Simulation summary

Calculations on a (210) slab of zirconium platinum nitride (Zr4Pt2N) (Fd-3m) with r2SCAN meta-GGA yield a surface formation energy of 2.2 J/m^2.
With HSE06 hybrid DFT, we obtain for rutile-type zirconium(IV) oxide a computed direct band gap of 5.28 eV, a volumetric mass density of 5.35 g/cm³ and a formation energy with respect to competing phases of 51 meV atom⁻¹. In experiments on ZrO2 (monoclinic, P21/c), the smallest direct gap is 5.3 eV (electron energy loss spectroscopy). In experiments on ZrO2 (phase not stated), the density is 6.1 g/cm³ (structural zirconia ceramic).
With r2SCAN meta-GGA, we obtain for a single tungsten impurity atom in hafnium zirconium nitride (Hf2Zr2N3) (C2/m) a ΔH_sol(W) of 2.37 eV, a W solution enthalpy at saturation of 2.53 eV and a change in supercell volume due to one W atom of -5.0 Å³.
Calculations on Fe3Pt4Al (P4/mmm) (elements: metals) with r2SCAN meta-GGA yield a lowest antisite pair formation energy of -0.35 eV.